Calculated properties

ordered Ga$_{0.5}$Al$_{0.5}$P in R3m, at the lattice parameters of GaAlAs$_2$
functional: DFT-PBE
elastic constant C$_{33}$: 110.9 GPa
elastic constant C$_{44}$: 39.00 GPa
Poisson's ratio (Hill): 0.128
polycrystalline P-wave velocity: 6.011 km/s
transverse wave speed c$_T$ in a polycrystalline solid: 3.926 km/s
Debye temperature Θ$_D$ from the average sound velocity: 446.3 K

AlAsO$_4$ in I-4, at the lattice parameters of AlPO$_4$
functional: DFT-PBEsol
elastic constant C$_{33}$: 43.56 GPa
elastic constant C$_{44}$: 14.71 GPa
Poisson's ratio (Hill): 0.231
polycrystalline P-wave velocity: 3.983 km/s
transverse wave speed c$_T$ in a polycrystalline solid: 2.357 km/s
Debye temperature Θ$_D$ from the average sound velocity: 309.9 K

scandium thallium carbide (ScTl$_3$C$_3$) in P6$_3$/mmc
functional: DFT-PBE
elastic constant C$_{33}$: 75.99 GPa
elastic constant C$_{44}$: 31.49 GPa

Ga2S3 in R-3c
functional: DFT-PBE
elastic constant C$_{33}$: 143.4 GPa
elastic constant C$_{44}$: 16.89 GPa

cadmoselite (CdSe)
functional: DFT-PBE
elastic constant C$_{33}$: 73.30 GPa
elastic constant C$_{44}$: 12.67 GPa
Poisson's ratio (Hill): 0.354
polycrystalline P-wave velocity: 3.480 km/s
transverse wave speed c$_T$ in a polycrystalline solid: 1.655 km/s
Debye temperature Θ$_D$ from the average sound velocity: 178.7 K
observed: C33 = 83.6 GPa (hexagonal, single crystal, constant electric field), C44 = 13.2 GPa, Poisson's ratio = 0.37, longitudinal speed of sound = 3.68 km/s (polycrystal, 295 K, ultrasonic pulse-echo), transverse speed of sound = 1.54 km/s (single crystal, 300 K, piezoelectrically active shear mode), Debye temperature = 180 K

yttrium scandium aluminum nitride (YScAlN$_3$) in P3m1
functional: DFT (LDA)
elastic constant C$_{33}$: 448.6 GPa
elastic constant C$_{44}$: 133.3 GPa
Poisson's ratio (Hill): 0.247
polycrystalline P-wave velocity: 8.738 km/s
transverse wave speed c$_T$ in a polycrystalline solid: 5.061 km/s
Debye temperature Θ$_D$ from the average sound velocity: 751.9 K

CdPbSe2 in R-3m
functional: DFT-PBEsol
elastic constant C$_{33}$: 86.45 GPa
elastic constant C$_{44}$: 30.33 GPa
Poisson's ratio (Hill): 0.325
polycrystalline P-wave velocity: 3.487 km/s
transverse wave speed c$_T$ in a polycrystalline solid: 1.777 km/s
Debye temperature Θ$_D$ from the average sound velocity: 202.0 K

strontium gallium phosphide (SrGa$_2$P$_2$) in P6$_3$/mmc
functional: DFT-r2SCAN
elastic constant C$_{33}$: 138.4 GPa
elastic constant C$_{44}$: 51.74 GPa
Poisson's ratio (Hill): 0.190
polycrystalline P-wave velocity: 5.710 km/s
transverse wave speed c$_T$ in a polycrystalline solid: 3.532 km/s
Debye temperature Θ$_D$ from the average sound velocity: 411.4 K

NbMoS2Se2 in P-6m2
functional: GFN1-xTB (tight binding)
elastic constant C$_{33}$: 102.5 GPa
elastic constant C$_{44}$: 3.65 GPa
Poisson's ratio (Hill): 0.355

niobium nitride (NbN) in I4$_1$md
functional: DFT-PBEsol
elastic constant C$_{33}$: 641.8 GPa
elastic constant C$_{44}$: 222.0 GPa
Poisson's ratio (Hill): 0.210
polycrystalline P-wave velocity: 9.005 km/s
transverse wave speed c$_T$ in a polycrystalline solid: 5.457 km/s
Debye temperature Θ$_D$ from the average sound velocity: 811.2 K
observed: NbN (hexagonal epsilon-NbN, P63/mmc): Poisson's ratio = 0.272 (ceramic, 300 K, ultrasonic interferometry), longitudinal speed of sound = 8.77 km/s (ceramic, 300 K, ultrasonic interferometry), transverse speed of sound = 4.91 km/s (ceramic, 300 K, ultrasonic interferometry), Debye temperature = 738 K (ceramic, 300 K, from elastic constants, ultrasonic interferometry)

BiScSTe$_2$ in R3m
functional: DFT (LDA)
elastic constant C$_{33}$: 73.09 GPa
elastic constant C$_{44}$: 33.62 GPa
Poisson's ratio (Hill): 0.248

potassium magnesium antimonide (KMgSb) in P4/nmm
functional: RPBE
elastic constant C$_{33}$: 27.83 GPa
elastic constant C$_{44}$: 10.68 GPa
Poisson's ratio (Hill): 0.224
polycrystalline P-wave velocity: 3.529 km/s
transverse wave speed c$_T$ in a polycrystalline solid: 2.105 km/s
Debye temperature Θ$_D$ from the average sound velocity: 213.8 K

SiGe in P3m1
functional: DFT (LDA)
elastic constant C$_{33}$: 188.2 GPa
elastic constant C$_{44}$: 47.18 GPa

ordered Ge$_{0.5}$Si$_{0.5}$C in I-42d
functional: DFT-PBE
elastic constant C$_{33}$: 348.7 GPa
elastic constant C$_{44}$: 211.2 GPa
Poisson's ratio (Hill): 0.164
empirically predicted hardness H$_V$: 25.09 GPa
polycrystalline P-wave velocity: 9.504 km/s
transverse wave speed c$_T$ in a polycrystalline solid: 6.027 km/s

magnesium cadmium zinc oxide (MgCdZnO$_3$) in P3m1
functional: DFT-PBEsol
elastic constant C$_{33}$: 221.6 GPa
elastic constant C$_{44}$: 20.35 GPa

CuAl$_2$ intermetallic in I4/mmm
functional: DFT-r2SCAN
elastic constant C$_{33}$: 161.9 GPa
elastic constant C$_{44}$: 15.91 GPa
Poisson's ratio (Hill): 0.388
polycrystalline P-wave velocity: 5.655 km/s
transverse wave speed c$_T$ in a polycrystalline solid: 2.421 km/s
Debye temperature Θ$_D$ from the average sound velocity: 336.6 K
observed: CuAl2 (I4/mcm): Poisson's ratio = 0.34, Debye temperature = 402 K (single crystal, from elastic constants, pulse-echo-overlap elastic constants at 4.2 K)

lanthanum silver bismuth antimonide (LaAgBiSb) in P4/nmm
functional: DFT-PBE
elastic constant C$_{33}$: 67.58 GPa
elastic constant C$_{44}$: 31.82 GPa

Au3AgIn in P3m1
functional: DFT (LDA)
elastic constant C$_{33}$: 204.0 GPa
elastic constant C$_{44}$: 11.82 GPa

Cd2SSe in P-4m2
functional: DFT-PBE
elastic constant C$_{33}$: 61.18 GPa
elastic constant C$_{44}$: 23.11 GPa
Poisson's ratio (Hill): 0.353
polycrystalline P-wave velocity: 3.759 km/s
transverse wave speed c$_T$ in a polycrystalline solid: 1.790 km/s
Debye temperature Θ$_D$ from the average sound velocity: 197.6 K

ordered Sc$_{0.5}$Al$_{0.5}$N in R-3m
functional: DFT-PBEsol
elastic constant C$_{33}$: 510.9 GPa
elastic constant C$_{44}$: 143.9 GPa
Poisson's ratio (Hill): 0.220
polycrystalline P-wave velocity: 10.25 km/s
transverse wave speed c$_T$ in a polycrystalline solid: 6.137 km/s
Debye temperature Θ$_D$ from the average sound velocity: 946.0 K

InBNSb in R3m
functional: DFT-PBEsol
elastic constant C$_{33}$: 214.0 GPa
elastic constant C$_{44}$: 32.08 GPa

AlGaN2 in P3m1
functional: DFT (LDA)
elastic constant C$_{33}$: 401.9 GPa
elastic constant C$_{44}$: 100.9 GPa
Poisson's ratio (Hill): 0.262
empirically predicted hardness H$_V$: 17.69 GPa
polycrystalline P-wave velocity: 8.664 km/s
transverse wave speed c$_T$ in a polycrystalline solid: 4.919 km/s

WAl$_5$ intermetallic in P6$_3$22
functional: DFT-PBE
elastic constant C$_{33}$: 284.4 GPa
elastic constant C$_{44}$: 107.2 GPa

Ba2ZrSnO6 in P4/mmm
functional: DFT-PBE
elastic constant C$_{33}$: 275.1 GPa
elastic constant C$_{44}$: 85.80 GPa
Poisson's ratio (Hill): 0.240
polycrystalline P-wave velocity: 6.364 km/s
transverse wave speed c$_T$ in a polycrystalline solid: 3.722 km/s
Debye temperature Θ$_D$ from the average sound velocity: 499.9 K

ordered Ta$_{0.5}$Nb$_{0.5}$N in P-6m2
functional: DFT-PBE
elastic constant C$_{33}$: 787.0 GPa
elastic constant C$_{44}$: 224.8 GPa
Poisson's ratio (Hill): 0.216
polycrystalline P-wave velocity: 7.430 km/s
transverse wave speed c$_T$ in a polycrystalline solid: 4.473 km/s
Debye temperature Θ$_D$ from the average sound velocity: 663.4 K

ordered W$_{0.5}$Mo$_{0.5}$Te$_2$ in P-6m2
functional: rVV10
elastic constant C$_{33}$: 50.39 GPa
elastic constant C$_{44}$: 16.00 GPa
Poisson's ratio (Hill): 0.225

InGa2P3 in P3m1
functional: DFT-PBEsol
elastic constant C$_{33}$: 158.4 GPa
elastic constant C$_{44}$: 38.36 GPa
Poisson's ratio (Hill): 0.261
empirically predicted hardness H$_V$: 6.583 GPa
polycrystalline P-wave velocity: 5.532 km/s
transverse wave speed c$_T$ in a polycrystalline solid: 3.146 km/s

magnesium cadmium mercury selenide (MgCdHgSe$_3$) in P3m1
functional: PBEsol+D3(BJ)
elastic constant C$_{33}$: 78.73 GPa
elastic constant C$_{44}$: 11.87 GPa
Poisson's ratio (Hill): 0.384
polycrystalline P-wave velocity: 3.508 km/s
transverse wave speed c$_T$ in a polycrystalline solid: 1.525 km/s
Debye temperature Θ$_D$ from the average sound velocity: 171.1 K

C40 VSi$_2$ in P6$_2$22
functional: DFT-r2SCAN
elastic constant C$_{33}$: 477.7 GPa
elastic constant C$_{44}$: 146.3 GPa
Poisson's ratio (Hill): 0.165
polycrystalline P-wave velocity: 9.249 km/s
transverse wave speed c$_T$ in a polycrystalline solid: 5.857 km/s
Debye temperature Θ$_D$ from the average sound velocity: 826.7 K
observed: C33 = 422.3 GPa (experimental value quoted from Chu et al. 1996), C44 = 135.7 GPa (experimental value quoted from Chu et al. 1996), Poisson's ratio = 0.158 (single crystal, Hill average of measured single-crystal elastic constants), longitudinal speed of sound = 8.76 km/s (by ultrasonic measurement), transverse speed of sound = 5.535 km/s (ultrasonic), Debye temperature = 665 K (calorimetric, low-temperature specific heat)

hafnium nitride (HfN) in P6$_3$/mmc
functional: DFT-PBE
elastic constant C$_{33}$: 562.3 GPa
elastic constant C$_{44}$: 134.5 GPa
Poisson's ratio (Hill): 0.230
polycrystalline P-wave velocity: 5.993 km/s
transverse wave speed c$_T$ in a polycrystalline solid: 3.550 km/s
Debye temperature Θ$_D$ from the average sound velocity: 517.1 K
observed: HfN (B1, Fm-3m): Debye temperature = 421 K (calorimetric, computed per mole of metal atoms, not per mole of all atoms, low-temperature specific heat); HfN (cubic, Fm-3m): Poisson's ratio = 0.25

β-Si$_3$N$_4$, P63 before optimization
functional: DFT (LDA)
elastic constant C$_{33}$: 554.4 GPa
elastic constant C$_{44}$: 98.44 GPa
energy relative to the P63/m phase: -0.01 meV atom⁻¹
observed: C33 = 600 GPa (β, single crystal, single-crystal grains in sintered ceramic), C44 = 117 GPa (β, gas-pressure sintered polycrystal, single-crystal constants derived from X-ray elastic constants via Kröner model, X-ray diffraction)

ordered MoSe$_{0.5}$Te$_{1.5}$ in P3m1
functional: PBE+D3(BJ)
elastic constant C$_{33}$: 68.40 GPa
elastic constant C$_{44}$: 27.55 GPa
Poisson's ratio (Hill): 0.187